Task: estimate the r²SCAN result for SrP₂ (space group Pna2₁).
Answer: rigidity modulus 11 GPa and modulus of elasticity 31 GPa

Task: estimate the r²SCAN+rVV10 result for CuNbTe2 (space group P21/m).
Answer: rigidity modulus 43 GPa and modulus of elasticity 109 GPa

Q: What does r²SCAN+rVV10 give for BiSr₄AsO (space group I4mm)?
A: The rigidity modulus is 30 GPa and the modulus of elasticity is 74 GPa.

Task: estimate the r²SCAN result for GaSrAsO (space group P6₃mc).
Answer: rigidity modulus 38 GPa and modulus of elasticity 96 GPa

Task: estimate the r²SCAN result for BeCaO₂ (space group I4̄2d).
Answer: rigidity modulus 56 GPa and modulus of elasticity 149 GPa

Q: What does r²SCAN+U give for Ti₂BaO₅ (space group Pnma)?
A: The rigidity modulus is 56 GPa and the modulus of elasticity is 144 GPa.

Q: What does r²SCAN+rVV10 give for Sr₃As₂O₈ (space group R3̄m)?
A: The rigidity modulus is 48 GPa and the modulus of elasticity is 124 GPa.

Q: What does r²SCAN+rVV10 give for K₃As (space group P6₃/mmc)?
A: The rigidity modulus is 8 GPa and the modulus of elasticity is 20 GPa.

As measured, TiSi2 (Fddd) has a shear modulus of 115 GPa and a Young's modulus of 255.6 GPa (orthorhombic).
Task: estimate the r²SCAN result for C54 TiSi₂ (space group Fddd).
Answer: rigidity modulus 123 GPa and modulus of elasticity 290 GPa

Task: estimate the r²SCAN result for MnCuCs₂Cl₆ (space group I4/mmm).
Answer: rigidity modulus 17 GPa and modulus of elasticity 41 GPa

Task: estimate the r²SCAN result for CoLaSb₃ (space group Pbcm).
Answer: rigidity modulus 41 GPa and modulus of elasticity 103 GPa

Task: estimate the r²SCAN+rVV10 result for V₃Se₂ (space group I4/mmm).
Answer: rigidity modulus 44 GPa and modulus of elasticity 106 GPa

Task: estimate the r²SCAN result for RbMg4Sn3 (space group P4/mmm).
Answer: rigidity modulus 25 GPa and modulus of elasticity 62 GPa

Q: What does r²SCAN give for ZnRu₃Zr₈ (space group P422)?
A: The rigidity modulus is 28 GPa and the modulus of elasticity is 79 GPa.

Task: estimate the r²SCAN+rVV10 result for Sn₂Te₃ (space group R3̄m).
Answer: rigidity modulus 8 GPa and modulus of elasticity 23 GPa

Task: estimate the r²SCAN result for Al₃Y₁₂O₅ (space group Ia3̄d).
Answer: rigidity modulus 38.4 GPa and modulus of elasticity 98 GPa

Task: estimate the PBEsol result for VSmSb₃ (space group Pbcm).
Answer: rigidity modulus 50 GPa and modulus of elasticity 125 GPa

Task: estimate the r²SCAN result for α-NaSbS₂.
Answer: rigidity modulus 16 GPa and modulus of elasticity 40 GPa

Task: estimate the r²SCAN result for Ti₂ZrN (space group C2/m).
Answer: rigidity modulus 79 GPa and modulus of elasticity 201 GPa

In the lab, SnTe (Fm-3m) shows a shear modulus of 20.8 GPa (isotropic average of measured elastic constants) and a Young's modulus of 51.2 GPa (ultrasonic pulse echo).
Task: estimate the r²SCAN result for rock-salt SnTe (space group Fm-3m).
Answer: rigidity modulus 31 GPa and modulus of elasticity 75.3 GPa

Q: What does r²SCAN give for AlZn₂AgSe₄ (space group I4̄2m)?
A: The rigidity modulus is 24 GPa and the modulus of elasticity is 64 GPa.

Task: estimate the r²SCAN result for CoSn-type SnFe.
Answer: rigidity modulus 53 GPa and modulus of elasticity 134 GPa

Q: What does r²SCAN+U give for Nb₄FeMnO₁₂ (space group P2₁2₁2)?
A: The rigidity modulus is 60 GPa and the modulus of elasticity is 159 GPa.

Q: What does r²SCAN give for LiSiB (space group P63mc)?
A: The rigidity modulus is 132 GPa and the modulus of elasticity is 290 GPa.

Task: estimate the r²SCAN result for Mo₂Zr₂C₃ (space group C2/m).
Answer: rigidity modulus 115 GPa and modulus of elasticity 294 GPa

Q: What does r²SCAN+U+rVV10 give for NiCu₂TeO₆ (space group I2₁2₁2₁)?
A: The rigidity modulus is 66 GPa and the modulus of elasticity is 176 GPa.

Task: estimate the r²SCAN+rVV10 result for Cd₃AsI₃ (space group Pnma).
Answer: rigidity modulus 8.9 GPa and modulus of elasticity 24 GPa

Q: What does r²SCAN give for AlMg₂SbN₄ (space group Pmn2₁)?
A: The rigidity modulus is 79 GPa and the modulus of elasticity is 201 GPa.

Q: What does r²SCAN give for PdFe₃N (space group Pm3̄m)?
A: The rigidity modulus is 51 GPa and the modulus of elasticity is 141 GPa.

Task: estimate the r²SCAN result for AlCo₄Ge₃ (space group R3).
Answer: rigidity modulus 97 GPa and modulus of elasticity 246 GPa

Task: estimate the r²SCAN result for NbTi₂Si₂ (space group P4/mbm).
Answer: rigidity modulus 110 GPa and modulus of elasticity 270 GPa

Task: estimate the r²SCAN+rVV10 result for ikunolite (Bi4S3) (space group R-3m).
Answer: rigidity modulus 16 GPa and modulus of elasticity 42 GPa